Compound & Symmetry & System & Functional & Remark & Result & expt. \\
\hline
Cd5S2Se2Te & Cm & - & PBEsol & - & heat of formation -0.55 eV atom⁻¹ & - \\
intermetallic AgCu$_{2}$AlIn$_{3}$ & Amm2 & - & PBEsol & - & heat of formation 0.09 eV atom⁻¹ & - \\
Ag3PS4 & Pmn21 & In substituting for Ag (site 1 of 2), 1 in 12 & HSE06 & - & calculated largest gap near E$_{F}$ 2.386 eV; calculated energy of the lowest unoccupied state relative to the highest occupied state 2.386 eV & undoped Ag3PS4 (Pmn21): band gap 2.43 eV (powder, diffuse reflectance) \\
magnesium lanthanum indium nitride MgLa$_{2}$InN & P4/mmm & Pb$_\text{Mg}$, substituted fraction x = 1/6 & LDA & doubtful: it includes the strain energy of another functional's geometry & substitution energy E$_{sub}$ 0.36 eV & - \\
vanadium niobium tantalum carbide V$_{2}$NbTa$_{2}$C$_{5}$ & I4/mmm & (110) facet, slab thickness = 6.5 Å & optB88-vdW & - & density of states N(E) averaged over approximately E$_{F}$ ± 0.2 eV 0.502 states/eV per atom & - \\
Ti$_{2}$MnFePt$_{2}$Ga$_{2}$ & P$\bar{4}$m2 & Mn-site vanadium, substituted fraction x = 1/4 & PBEsol & - & lattice parameter along the a axis 4.250 angstrom; c 6.038 angstrom; avg. dopant–NN distance (8 neighbors) 2.660 angstrom; relative variation of the volume per atom 1.042 % & - \\
Mg$_{3}$BN$_{3}$ & P4/mmm & P$_\text{B}$, substituted fraction x = 1/8 & PET-OMat-S (machine-learned potential) & - & substitution energy E$_{sub}$ 2.06 eV & - \\
barium zinc antimonide BaZn$_{2}$Sb$_{2}$ & P$\bar{3}$m1 & (11$\bar{2}$0) facet, slab thickness = 4.5 Å & optB88-vdW & - & conduction band minimum below the vacuum level 2.48 eV & - \\
NbMnFeAl & F-43m & (110) surface, 10.4 Å film & PBEsol & - & net magnetization 0.47 Bohr magnetons per atom & - \\
Sc$_{2}$Bi$_{2}$Sb$_{2}$Te$_{9}$ & - & neutral V$_\text{Te}$ (site 3 of 9) in a sheet, 30-atom simulation cell & PBEsol & doubtful & conduction band minimum below the vacuum level 4.51 eV & - \\
magnesium antimonide Mg$_{5}$Sb & Cmmm & - & MACE-MPA-0 (machine-learned potential) & - & G$_{VRH}$ 12.26 GPa; aggregate Young's modulus Y (VRH) 33.78 GPa; Poisson's ratio (Voigt–Reuss–Hill average) 0.377; aggregate compressional wave velocity V$_{P}$ 4.636 km s⁻¹; polycrystalline transverse sound velocity 2.058 km s⁻¹; elastic-constant Debye temperature T$_{D}$ 242.3 K & - \\
(100)-oriented NaHgPS$_{4}$ surface & I$\bar{4}$ & slab thickness = 12.7 Å & LDA & doubtful: the cells may differ in a second way, such as a distortion that only some of them made, so their differences needn't come from the stated change & ionization potential (IP) 5.56 eV & - \\
Mg3Y2Co2 & Cmmm & - & PBEsol & - & heat of formation -0.13 eV atom⁻¹ & - \\
magnesium cadmium zinc sulfide Mg$_{2}$CdZn$_{2}$S$_{5}$ & I$\bar{4}$m2 & (100) facet, slab thickness = 3.9 Å & r2SCAN+D3(BJ)-ATM & - & conduction band minimum below the vacuum level 3.19 eV & - \\
barium lanthanum antimonide BaLa$_{5}$Sb$_{6}$ & C2/m & K$_\text{La}$ (site 3 of 3), substituted fraction x = 1/15 & r2SCAN & - & density of states N(E) averaged over approximately E$_{F}$ ± 0.4 eV 0.625 states/eV per atom & - \\
indium vanadium oxide In$_{2}$VO$_{5}$ & Cmcm & - & r2SCAN & - & net magnetization 0.12 Bohr magnetons per atom & - \\
orthorhombic CuGeO$_{3}$ & - & - & SOGGA & doubtful: it includes the strain energy of another functional's geometry & heat of formation -1.20 eV atom⁻¹ & - \\
scandium silver indium oxide ScAg$_{2}$InO$_{4}$ & P$\bar{3}$m1 & (10$\bar{1}$0) facet, slab thickness = 5.6 Å & HSE12s & - & conduction band minimum below the vacuum level 3.88 eV & - \\
strontium ruthenium germanide SrRuGe$_{3}$ & I4mm & (100) facet, slab thickness = 8.9 Å & HSE06 & doubtful: it includes the strain energy of another functional's geometry & E$_{surf}$ 0.94 J/m2 & - \\
MgSbSe$_{2}$Br & - & (110) thin film, ~11 Å thick, indexed on the ordered crystal's axes & HSE06 & - & calculated energy band gap 2.29 eV & - \\
Tl2PtCl6 & Fm-3m & - & HSE06 & - & calculated largest gap near E$_{F}$ 3.032 eV; calculated energy of the lowest unoccupied state relative to the highest occupied state 3.032 eV & - \\
intermetallic TiAu$_{2}$Sn & P4/mmm & neutral V$_\text{Ti}$, 32-atom supercell, elemental reference states & AM05 & doubtful: it includes the strain energy of another functional's geometry & formation energy E$_{f}$ 1.57 eV & - \\
InGa3Te2S2 & Cm & - & PET-OMAD-S+D3(BJ) (machine-learned potential) & - & mean atomic volume 24.8 A^3/atom & - \\
tantalum gallium nitride Ta$_{10}$Ga$_{6}$N & P$\bar{3}$1m & Al$_\text{Ga}$, substituted fraction x = 1/12 & r2SCAN+SOC & doubtful: it includes the strain energy of another functional's geometry & substitution energy E$_{sub}$ 0.15 eV & - \\
palladium boride Pd$_{2}$B & Pnnm & Bi$_\text{Pd}$, substituted fraction x = 1/16 & HSE06 & - & substitution energy E$_{sub}$ 2.99 eV & - \\
palladium selenide Pd$_{3}$Se$_{8}$ & R$\bar{3}$ & Fe$_\text{Pd}$, substituted fraction x = 1/9 & MACE-MPA-0 (machine-learned potential) & - & substitution energy E$_{sub}$ 0.31 eV & - \\
(11$\bar{2}$0)-oriented InAlPSb surface & P3m1 & slab thickness = 6.4 Å & LAK & - & conduction band minimum below the vacuum level 4.20 eV & - \\
Nb$_{4}$WC$_{2}$N$_{3}$ & P3m1 & O$_\text{C}$ (site 1 of 2), substituted fraction x = 1/8 & PBEsol & - & substitution energy E$_{sub}$ -3.93 eV & - \\
barium bromide BaBr$_{2}$ & P31m & neutral H$_\text{i}$, in the bromine-rich limit, using a cell of 27 atoms & HSE06 & doubtful: it includes the strain energy of another functional's geometry & formation energy E$_{f}$ 2.26 eV & - \\
IrS$_{2}$O$_{8}$ & C2/m & N$_\text{O}$ (site 1 of 3), substituted fraction x = 1/24 & HSE06+D3(BJ) & doubtful & calculated largest gap near E$_{F}$ 1.758 eV; calculated energy of the lowest unoccupied state relative to the highest occupied state 1.564 eV; total spin magnetic moment of the cell 2 μ_B; maximum spin magnetic moment on a single atom 0.806 μ_B & - \\
strontium palladium tin antimonide Sr$_{2}$Pd$_{4}$SnSb$_{3}$ & P$\bar{4}$m2 & neutral O$_\text{i}$, 30-atom simulation cell & r2SCAN & - & maximum host-atom displacement 0.292 angstrom & - \\
(101)-oriented intermetallic Ta$_{4}$FePt surface & P4/mcc & slab thickness = 7.9 Å & PBEsol & - & E$_{surf}$ 2.88 J/m2 & - \\